{"compound": "ordered AlP0.5As0.5", "space_group": "P3m1", "system": "+0.5% uniaxial strain along [11-20]", "method": "DFT (LDA)", "static dielectric constant": 11.0}
{"compound": "ordered AlP0.75As0.25", "space_group": "I-42m", "system": "-1% biaxial strain in the (001) plane", "method": "DFT-PBEsol", "static dielectric constant": 10.7}
{"compound": "ordered ScIn0.5Ga0.5O3", "space_group": "P-3m1", "system": "-0.75% uniaxial strain along [0001]", "method": "DFT-PBE", "static dielectric constant": 28.8}
{"compound": "ordered W0.5Mo0.5S1.5Se0.5", "space_group": "P3m1", "method": "PBE+D3(BJ)", "static dielectric constant": 12.8}
{"compound": "ordered Ge0.5Si0.5O2", "space_group": "Cmmm", "system": "+0.8% uniaxial strain along [100]", "method": "DFT-PBEsol", "static dielectric constant": 12.4}
{"compound": "Mo2AlNaO8", "space_group": "P2", "method": "DFT-PBE", "static dielectric constant": 28.2}
{"compound": "TiSiO4", "space_group": "Pnc2", "method": "DFT-PBE", "static dielectric constant": 29.3, "experimental value": "Ti0.5Si0.5O2 (alloy): static permittivity = 23 (sol-gel film calcined at 600 C, 0.5 kHz to 13 MHz, approximate)"}
{"compound": "MgZn3O4", "space_group": "P3m1", "system": "-1% uniaxial strain along [0001]", "method": "DFT-PBE", "remark": "doubtful", "static dielectric constant": 9.1}
{"compound": "GeHf2O6", "space_group": "C222", "system": "+1.5% biaxial strain in the (100) plane", "method": "DFT-PBE", "static dielectric constant": 4.8}
{"compound": "Cd2I3Cl", "space_group": "R-3m", "system": "-0.8% biaxial strain in the (0001) plane", "method": "PBE+D3(BJ)", "static dielectric constant": 9.4}
{"compound": "Na3OCl", "space_group": "Pm-3m", "system": "+1% biaxial strain in the (001) plane", "method": "DFT (LDA)", "static dielectric constant": 16.9}
{"compound": "WMoO6", "space_group": "Amm2", "system": "at 3 GPa", "method": "DFT-PBE", "static dielectric constant": 248.6}
{"compound": "zinc blende GaN", "space_group": "F-43m", "method": "r2SCAN+D4", "static dielectric constant": 9.8, "experimental value": "static permittivity = 9.4 (zincblende, 300 K)"}
{"compound": "fluorite CdF2", "space_group": "Fm-3m", "method": "DFT-PBE", "static dielectric constant": 9.1, "experimental value": "static permittivity = 8.33 (300 K, at 0.1-10 MHz)"}
{"compound": "Mg2ZnO3", "space_group": "Immm", "method": "DFT-PBEsol", "static dielectric constant": 13.7}
{"compound": "TiCaO3", "space_group": "P4mm", "system": "on the lattice of PbTiO3", "method": "DFT (LDA)", "static dielectric constant": 53.8, "experimental value": "unstrained TiCaO3 (perovskite): static permittivity = 170 (ceramic, microwave, about 7 GHz)"}
{"compound": "TaTiScO6", "space_group": "P4_2nm", "system": "on the lattice of AlTiTaO6", "method": "DFT-PBE", "static dielectric constant": 41.6}
{"compound": "MgCd2SSe2", "space_group": "I-4m2", "method": "DFT-r2SCAN", "static dielectric constant": 8.4}
{"compound": "Na2Te", "space_group": "Fm-3m", "system": "+0.8% uniaxial strain along [111]", "method": "PW91", "static dielectric constant": 7.8}
{"compound": "CoAlO3", "space_group": "R-3", "system": "at 3 GPa", "method": "DFT-PBEsol", "remark": "doubtful", "static dielectric constant": 12.4}
{"compound": "cubic double perovskite BiYBa2O6", "method": "DFT-PBE", "remark": "doubtful", "static dielectric constant": 57.8}
{"compound": "zircon-type ScPO4", "space_group": "I41/amd", "system": "+0.75% uniaxial strain along [110]", "method": "DFT-PBEsol", "static dielectric constant": 11.4}
{"compound": "ordered In0.5Al0.5P0.5As0.5", "space_group": "Pmm2", "system": "at 2 GPa", "method": "DFT-PBE", "remark": "doubtful", "static dielectric constant": 12.9}
{"compound": "zinc blende AlN", "system": "+1.6% biaxial strain in the (110) plane, other dimensions held", "method": "DFT-PBE", "static dielectric constant": 8.9, "experimental value": "AlN (F-43m): static permittivity = 8.07 (film, from the ellipsometric dielectric function)"}